Computed values

Calculations on ordered Hf₀.₅Ti₀.₅S₂ [C2/c] with rVV10 yield a calculated lowest direct bandgap of 0.537 eV.
Calculations on ordered Cd₀.₅Zn₀.₅Te [R3m] with TM yield a calculated lowest direct bandgap of 1.018 eV.
Calculations on BaSrMgSb2 [Cmc21] with hybrid DFT (HSE06) yield a calculated lowest direct bandgap of 1.324 eV and a mh* (harmonic average over directions) of 0.365 mₑ.
Calculations on Ga2PAs [P3m1] with HISS yield a calculated lowest direct bandgap of 1.993 eV. In the lab, GaP0.5As0.5 (alloy, F-43m) shows a smallest direct gap of 2.04 eV (polycrystal, 1e+17 carriers per cm³, 300 K, electroreflectance).
Calculations on B20 RuGe [P213] (+1% uniaxial strain along [111]) with DFT (r2SCAN) yield a calculated lowest direct bandgap of 0.274 eV. Experimentally, unstrained RuGe (B20 cubic, P213) has a band gap of 0.15 eV (ceramic, electrical resistivity).
Calculations on ordered In₀.₅Al₀.₅P₀.₇₅As₀.₂₅ [Amm2] (on the lattice of In2Al2P3Sb) with hybrid DFT (HSE06) yield a calculated lowest direct bandgap of 1.773 eV.
Calculations on CaTl₂I₄ [C2/m] (-3.6% uniaxial strain along [010], other dimensions held) with HISS yield a calculated lowest direct bandgap of 3.651 eV.
With hybrid DFT (HSE06), we obtain for CuInSSe [I212121] (-1.5% uniaxial strain along [001]) a calculated lowest direct bandgap of 1.046 eV, a strain energy of 0.694 meV per atom and a uniaxial tensile stress (negative in compression) of -0.639 GPa. In the lab, unstrained CuInSSe (alloy, I-42d) shows a band gap of 1.2 eV.
With r2SCAN+D3(BJ), we obtain for ordered Mg₀.₈₇₅Hg₀.₁₂₅O [Cmmm] a calculated lowest direct bandgap of 2.611 eV.
Calculations on SiC [Imm2] with GW (G0W0@r2SCAN) yield a calculated lowest direct bandgap of 2.534 eV. Measurements on SiC (cubic, F-43m) find a smallest direct gap of 6.0 eV (300 K).
With hybrid DFT (HSE06), we obtain for ordered Li₃As₀.₅P₀.₅ [P6̄m2] a calculated lowest direct bandgap of 2.792 eV.
With HSEsol+SOC, we obtain for CaSnO3 [R-3] a calculated lowest direct bandgap of 5.231 eV.
Calculations on LiHg₂BSe₄ [I4̄] with hybrid DFT (HSE06) yield a calculated lowest direct bandgap of 1.636 eV.
With hybrid DFT (HSE06), we obtain for Sr₄Ti₃O₁₀ [I4/mmm] (+1% biaxial strain in the (001) plane) a calculated lowest direct bandgap of 3.637 eV.
Calculations on Ca₃WO₆ [C2/m] (+3% uniaxial strain along [100]) with N12-SX yield a calculated lowest direct bandgap of 4.761 eV.
Calculations on Mg2AgAlS4 [I-42m] with DFT (r2SCAN) yield a calculated lowest direct bandgap of 3.169 eV.
Calculations on B₂PAs [I4̄2d] with DD-r2SCANH yield a calculated lowest direct bandgap of 2.102 eV.
Calculations on ordered Cs₀.₂K₀.₄Rb₀.₄F [C2/m] (-2% uniaxial strain along [001]) with revPBE0 yield a calculated lowest direct bandgap of 8.813 eV.
With DD-RSH-CAM, we obtain for KSnHI₂ [P2₁/m] a calculated lowest direct bandgap of 3.606 eV.
Calculations on LuBr2Cl [P1] with DD-r2SCANH yield a calculated lowest direct bandgap of 6.992 eV.
With DFT-PBEsol, we obtain for CsKBr2 [Fm-3m] (on the lattice of RbKBr2) a calculated lowest direct bandgap of 4.528 eV.
Calculations on Cu₃TaSe₄ [P4̄3m] (on the lattice of Cu3AsSe4) with evGW@r2SCAN yield a calculated lowest direct bandgap of 1.317 eV.
Calculations on ordered ZnS₀.₅Se₀.₂₅Te₀.₂₅ [Pm] (-1.6% uniaxial strain along [100]) with DD-RSH-CAM yield a calculated lowest direct bandgap of 2.482 eV.
With LAK, we obtain for BaMgBiH [P3m1] a calculated lowest direct bandgap of 1.832 eV.
Calculations on CaTe [P63/mmc] (at 1.5 GPa) with hybrid DFT (HSE06) yield a calculated lowest direct bandgap of 2.807 eV.
Calculations on ordered Mg₀.₅Zn₀.₅O [I4₁/amd] (-1.5% biaxial strain in the (001) plane) with DSH yield a calculated lowest direct bandgap of 5.852 eV. In experiments on Mg0.5Zn0.5O (alloy, P63mc), the band gap is 4.5 eV (film).
With rev-vdW-DF2, we obtain for Ga₂O₃ [Pbcn] a calculated lowest direct bandgap of 2.627 eV. Measurements on Ga2O3 (β, C2/m) find a smallest direct gap of 4.9 eV (ARPES).
Calculations on BaSe₃ [P4̄2₁m] with WC yield a calculated lowest direct bandgap of 0.934 eV. In the lab, it shows a smallest direct gap of 1.7 eV (powder, optical absorption edge).
Calculations on PbZnSe₂ [Pmn2₁] (on the lattice of HgZnSe2) with HISS (remark: doubtful: a control may not isolate what it is meant to, or may not be quite as described) yield a calculated lowest direct bandgap of 1.873 eV.
With HISS+SOC, we obtain for NaBiHf₂O₆ [Imm2] (+1% uniaxial strain along [001]) a calculated lowest direct bandgap of 4.825 eV, a strain energy of 0.662 meV per atom and a uniaxial tensile stress (negative in compression) of 1.693 GPa.
With hybrid DFT (HSE06), we obtain for CsTiO₆Cl [P312] (+1.2% biaxial strain in the (0001) plane) a calculated lowest direct bandgap of 2.900 eV.
Calculations on Al2NP [Cm] (-2% uniaxial strain along [100]) with DFT-PBEsol (remark: doubtful: the gap is so narrow that the bands may be crossed or inverted) yield a calculated lowest direct bandgap of 0.149 eV.